Simulation summary

r²SCAN+rVV10 shifted to the HSE06 gap run on Li3BiI6 (C2) finished: refractive index at 589 nm at 7° to the c axis = 2.47, index of refraction at 589 nm approximately perpendicular to the bc-plane = 2.50, refractive index for 589 nm light polarised parallel to the b-axis = 2.53
r²SCAN+rVV10 run on C6H5BF2O2 (P21/c, #14) finished: computed band gap = 3.8 eV
r²SCAN+rVV10 run on AgCd2GaSe4 (Cm, #8) finished: effective mass of holes in the b direction = 0.19 m_0, c-axis hole mass mh,c = 1.8 m_0, hole effective mass perpendicular to the bc plane = 10 m_0
DFT (r2SCAN) run on Y3Rh2PdSn3 (P-62m) finished: dip position in the reflection spectrum = 460 nm, reflectance at the dip minimum = 43 %
DFT (r2SCAN) run on YPt2In2 (P-3m1) finished: N(EF) including spin-orbit coupling = 0.27 per eV per atom
DFT (r2SCAN) run on Ti3Pd4Zn2 (C2/m) finished: average QTAIM charge of Ti = 1.29 e, average QTAIM charge of Pd = -0.95 e, average QTAIM charge of Zn = -0.03 e
DFT (r2SCAN) run on La2IrIn (Cmcm, #63) finished: reflectivity at 450 nm = 40 %, reflectivity at 550 nm = 42 %, reflectivity at 633 nm = 47 %, reflectivity at 650 nm = 48 %
DFT (r2SCAN) run on LaRuSn2 (P21/m, #11) finished: average QTAIM charge of La = 1.50 e, average QTAIM charge of Ru = -0.97 e, average QTAIM charge of Sn = -0.27 e
r²SCAN+U run on AgCu3Ni4O12 (Im-3, #204) finished: on-site magnetic moment m_Ag = -0.29 μB, on-site magnetic moment m_Ni = 1.12 μB, on-site magnetic moment m_O = -0.19 μB
DFT (r2SCAN) run on MgZr3Rh4 (R-3m, #166) finished: avg. Im ε_inter for λ from 800 to 2500 nm = 23
DFT (r2SCAN) run on Ca2Pt4Ge3Sb (P-4m2, #115) finished: bare intraband plasma frequency ħω_p = 4.61 eV, minimum Drude plasma frequency over polarization directions = 2.28 eV, lowest plasmon frequency = 14.63 eV, Q_LSP (−ε′/ε″) at 633 nm = 0.69, absorptance averaged over the solar spectrum in the opaque limit = 37 %, visible light transmittance of a 10 nm film = 37 %
DFT (r2SCAN) run on BaMgZn2Ga2 (P-3m1, #164) finished: avg. Im ε_inter for λ from 800 to 2500 nm = 20
DFT (r2SCAN) run on BaTaS3 (Pnma, #62) finished: Vzz(Ba) = 2.46 ×10²¹ V/m², Ba-site field-gradient asymmetry parameter = 0.79, Ba quadrupolar coupling constant CQ (absolute value) = 14.0 MHz, highest Ba NQR frequency = 7.70 MHz
DFT (r2SCAN) run on NbNiB2 (Pnma, #62) finished: interband contribution to ε2 at 0.5 eV = 74, interband contribution to ε2 at 0.75 eV = 55, interband contribution to ε2 at 1 eV = 40, interband contribution to ε2 at 1.25 eV = 28, interband contribution to ε2 at 1.5 eV = 31, interband contribution to ε2 at 2 eV = 23
DFT (r2SCAN) run on Hf3Zr4P8 (C2/m) finished: bare plasma frequency ωpl = 4.88 eV, √⟨v_F²⟩ = 6.93 ×10⁵ m/s, product of electrical resistivity ρ and carrier mean free path λ = 15.1 ×10⁻¹⁶ Ω m², lowest Drude plasma frequency = 4.86 eV, Drude plasma energy (maximum over directions) = 4.91 eV, ρλ along the most favorable axis = 15.0 ×10⁻¹⁶ Ω m²
DFT (r2SCAN) run on Ti3FeAl3Si2 (P-62m, #189) finished: average QTAIM atomic volume of Ti = 11.0 Å3, average QTAIM atomic volume of Fe = 25.6 Å3, average QTAIM atomic volume of Al = 7.6 Å3, average QTAIM atomic volume of Si = 25.6 Å3
DFT (r2SCAN) run on MgRh2Si (P4/mmm, #123) finished: average QTAIM charge of Mg = 1.59 e, average QTAIM charge of Rh = -1.27 e, average QTAIM charge of Si = 0.96 e
GW (G0W0 from r²SCAN) run on CaTa2O6 (Pnma) finished: computed minimum direct band gap = 5.57 eV, QP weight at the VBM = 0.76, quasiparticle weight at the conduction band minimum = 0.81, computed energy gap including spin-orbit interaction = 5.54 eV, computed lowest direct energy gap with spin–orbit effects = 5.54 eV [experimental value: CaTa2O6 (phase not stated): band gap 4.0 eV]
r²SCAN+rVV10 shifted to the HSE06 gap run on Rb3H2I3 (P-1, #2) finished: lowest photon energy with direct absorption coefficient α_dir ≥ 1 μm⁻¹ = 5.00 eV, computed E_onset − Eg = 0.17 eV, lowest photon energy with direct absorption coefficient α_dir ≥ 10 μm⁻¹ = 5.46 eV, direct contribution to the absorption coefficient at 589 nm = 0.00 per μm, maximum theoretical PV efficiency for a 0.5-micrometer-thick absorber (direct absorption only) = 0.0 %
DFT (r2SCAN) run on hcp gold (P63/mmc, #194) finished: modulus of rigidity (G) = 23.5 GPa, Young's modulus = 67.0 GPa, Poisson ratio (ν) = 0.43, mass density = 18.6 g/cm3, hydrostatic bulk modulus = 152 GPa, Ranganathan–Ostoja-Starzewski anisotropy index = 0.53 [experimental value: Au (Fm-3m): shear modulus 27 GPa (approximate value), Poisson's ratio 0.42, density 19.3 g/cm³ (pure); Au (fcc, Fm-3m): Young's modulus 78.5 GPa (hard-drawn metal), bulk modulus 173 GPa]
r²SCAN+U run on CaFe3Si2O8(OH) (P21/c, #14) finished: electron effective mass along the a axis = 3.9 m_0
DFT (r2SCAN) run on TiTa3 (Fm-3m, #225) finished: smallest tantalum–tantalum separation d_min = 2.85 Å, minimum Ti–Ta interatomic distance = 2.85 Å
DFT (r2SCAN) run on MnCuZn4 (P4/mmm) finished: Vzz(Mn) = 0.44 ×10²¹ V/m², Mn-site field-gradient asymmetry parameter = 0.00, Mn quadrupolar coupling constant CQ (absolute value) = 3.54 MHz, highest Mn NQR frequency = 1.06 MHz, Vzz(Cu) = 1.66 ×10²¹ V/m², Cu-site field-gradient asymmetry parameter = 0.00
DFT (r2SCAN) run on SrCu3Si (Imma, #74) finished: electronic DOS at the Fermi energy = 0.32 per eV per atom